Simulation summary

Os4Li3Si3 [C2/m, No. 12] by PBEsol (remark: doubtful: the average over energy may be far from the value at the Fermi level itself, and can even change the other way) -> electronic DOS in a window of about ±0.2 eV centered on the Fermi energy 0.551 states/eV per atom
ordered GaP0.5Sb0.5 [P3m1, No. 156] by LDA -> electronic DOS in a window of about ±0.2 eV centered on the Fermi energy 0.064 states/eV per atom
Mg2ZnO3 [P-3m1, No. 164], +1% uniaxial strain along [0001] by SevenNet-0 (machine-learned potential) -> energy relative to the unstrained structure 0.723 meV per atom, axial stress under uniaxial loading (tensile positive) 2.376 GPa
SnSi6Ge7 [R3, No. 146], +1.6% biaxial strain in the (0001) plane, other dimensions held by PBEsol -> average nearest-neighbor distance 2.437 Å, minimum distance from Ge to its nearest neighbors 2.419 Å, distance from Ge to its farthest first-shell neighbor 2.634 Å
TiSe [Pm-3m, No. 221] by PBEsol -> electronic DOS in a window of about ±0.4 eV centered on the Fermi energy 0.614 states/eV per atom
YInN2 [P4/mmm] by BLYP -> calculated bandgap 0.00 eV
LaLuO3 [P3m1], at 16 GPa by PBE0@PBE -> calculated minimum direct energy gap 7.267 eV [experiment: LaLuO3 (Pnma): optical gap 5.6 eV (at an unstated temperature, on a single crystal)]
Fe2Mn [P-3m1, No. 164] by PBEsol (remark: not the ground state) -> magnetic moment 0.41 μB per atom
BaGeO3 [P63/mmc, No. 194] by MACE-MPA-0 (machine-learned potential) -> formation enthalpy -2.30 eV atom⁻¹
CaPbPt3O8 [R3m], +3% uniaxial strain along [11-20], other dimensions held by LDA -> average nearest-neighbor distance 2.073 Å, minimum distance from Pt to its nearest neighbors 2.017 Å, distance from Pt to its farthest first-shell neighbor 2.046 Å
BiSbSe2Te [R3m, No. 160] by PET-MAD-S 1.6+D3(BJ) (machine-learned potential) -> wavenumber of the lowest-lying optical phonon at the Brillouin zone centre (negative if imaginary) 49.03 cm^-1
diamond cubic Sn, +0.8% uniaxial strain along [001] by GFN1-xTB (tight binding) (remark: without LO-TO splitting) -> highest Γ-point phonon frequency 215 cm^-1 [experiment: Sn (alpha-Sn, diamond structure, Fd-3m): highest zone-centre phonon 197 cm⁻¹ (film, Raman spectroscopy)]
bcc Bi by PBE -> bulk modulus K 52 GPa [experiment: Bi (R-3m): bulk modulus 31.5 GPa (300 K)]
ordered Sc0.5Ga0.5N [R-3m, No. 166] by PBE -> formation enthalpy -0.92 eV atom⁻¹
ordered Sc0.6In0.4N [I4/mmm, No. 139] by PBEsol -> formation enthalpy -1.14 eV atom⁻¹
Sr2TiZrO6 [I4/m] by PBEsol -> calculated bandgap 2.67 eV
rutile VO2, no spin by LDA -> electronic DOS in a window of about ±0.4 eV centered on the Fermi energy 0.782 states/eV per atom
RbN2 [I4/mmm, No. 139], on the lattice of CsN2 by PBE (remark: without LO-TO splitting) -> highest Γ-point phonon frequency 1802 cm^-1
ordered Sn2.5Ge0.5C2 [R3m, No. 160], -0.75% biaxial strain in the (0001) plane by LDA -> electronic DOS in a window of about ±0.2 eV centered on the Fermi energy 0.206 states/eV per atom
Sr2HfPbO6 [Fm-3m, No. 225], at 1.5 GPa by optB88-vdW -> hole effective mass (harmonic mean over directions) 1.285 m0
B6N5As [R32] by HSE06@PBE -> calculated minimum direct energy gap 2.492 eV
PtPdGeSi [Pm, No. 6], +2.4% uniaxial strain along [100] by SCAN -> volume per atom 15.4 Å³/atom
ReMn5Pt2 [Amm2, No. 38] by MACE-MPA-0 (machine-learned potential) -> volume per atom 13.6 Å³/atom
ZnO, -1.2% uniaxial strain along [0001] by HSEsol -> calculated bandgap 2.34 eV [experiment: unstrained ZnO (adamantine, P63mc): band gap 3.3 eV (300 K)]